crystal  symmetry  system  lab value  method  remark  result
orthorhombic ThNiH3  No. 63  -  -  r2SCAN  the magnetic order is undecided  site magnetic moment (max.) 0.12 Bohr magnetons; μ0M 0.03 T; absolute DOS spin polarization at EF 20 %; E(lowest non-FM order) − E(FM) 0.0 meV per magnetic atom
triclinic NaY11Zr3TcO24  No. 1  -  -  r2SCAN  -  bulk modulus K 139 GPa
orthorhombic RbBa2AsO (121)  No. 62  -  -  HSE06, as a correction to r²SCAN+rVV10  about 0.7 eV more on a face of like energy  ionisation energy (IE) of the most stable crystal face calculated with HSE06 1.90 eV; electron affinity (EA) from the HSE06 hybrid functional 0.57 eV
KSr4GaAs2Te3  P21/c  -  -  r²SCAN+rVV10  -  calculated minimum direct energy gap 1.78 eV
Ca3HgO2(O2)2  C2  -  -  HSE06  -  calculated minimum direct energy gap 3.07 eV; calculated SOC-corrected band gap 3.03 eV
Tl2ZnO2  Ibam  (101) surface  -  r2SCAN  perhaps lowered by a distortion  γ_surf 0.11 J/m²
orthorhombic RbCu2VS4  No. 40  -  band gap = 1.45 eV (optical measurement)  HSE06  -  calculated bandgap 2.15 eV
triclinic Fe2Cr4O15  No. 1  -  -  r²SCAN+U+rVV10  -  theoretical density 3.01 g/cc; decomposition energy ΔEd (compound minus competing phases) 46 meV per atom
monoclinic Cd5I8  No. 10  -  -  r²SCAN+rVV10  -  net magnetization 0.00 μ_B/atom
triclinic Ba7Sr16Fe16SnN32  No. 1  -  -  r2SCAN  -  enthalpy of formation -0.63 eV atom⁻¹
tetragonal CdGa2SiP4  No. 121  -  -  r2SCAN  -  bulk modulus K 85 GPa
hexagonal Ti4Ge2N3  No. 194  -  -  r2SCAN  -  enthalpy of formation -1.39 eV atom⁻¹
RuPt2  P-3m1  -  -  PBEsol  -  theoretical density 18.81 g/cc; decomposition energy ΔEd (compound minus competing phases) 47 meV per atom; density of states at the Fermi energy 1.29 per eV per atom
orthorhombic YAl2N3  No. 36  -  -  HSE06  -  calculated bandgap 3.38 eV
triclinic Sr12IrTa7O32  No. 1  -  -  HSE06  -  calculated bandgap 2.09 eV
epsilon1-Cu3Ge  -  -  -  r2SCAN  -  modulus of rigidity (G) 52 GPa; Young's modulus of elasticity 140 GPa
Y4Zr3O12  P-1  -  -  r2SCAN  -  mean atomic volume 13.3 Å^3/atom
TaW7  Im-3m  -  -  r2SCAN  -  bulk modulus K 308 GPa
rhombohedral RbAc6P5Te2  No. 166  -  -  HSE06  -  calculated minimum direct energy gap 1.04 eV; theoretical density 6.46 g/cc
monoclinic LiCdInS3  No. 8  -  -  HSE06+D3  -  mean atomic volume 22.3 Å^3/atom
orthorhombic Y3TaO7  No. 20  -  -  HSE06 (on a learned potential's structures, which DFT didn't relax again where its forces were small, with any size correction from that potential's own relaxations, and in HSE06's lattice)  -  Em (Cu_i, lowest-barrier path, HSE06) 1.02 eV
hexagonal LuNb3O6  No. 189  He interstitial defect (He_i)  -  r2SCAN  -  change in the cell's net magnetic moment due to a single helium interstitial 0.00 Bohr magnetons
triclinic Sr4La2Bi2Mg3NiTa4O24 (1-11)  No. 2  against: InP  -  band alignment (HSE06, as a correction to r²SCAN)  from the mean of two faces 1.3 eV apart; about 1.0 eV less on a face of like energy  Ev(InP) − Ev at the HSE06 level 0.27 eV; limiting band-offset barrier for carriers from InP at the most stable face (HSE06) 0.27 eV
monoclinic ScVO4  No. 13  -  -  r²SCAN+rVV10  -  net magnetization 0.00 μ_B/atom